Benchmark for CaCu(AsO4)(OH) (P212121)

Density: calculated: r²SCAN 4.34 g/cm³; r2SCAN+U 4.34 g/cm³ | measured: 4.227 g/cm³ (staszicite); 4.33 g/cm³ (higginsite, single crystal); 4.338 g/cm³ (conichalcite); 4.29 g/cm³ (conichalcite, calculated from measured cell, X-ray cell)
Volume: calculated: r2SCAN+U 11.03 Å³/atom; r²SCAN 11.04 Å³/atom | measured: 10.99 Å³/atom (293 K, diffraction)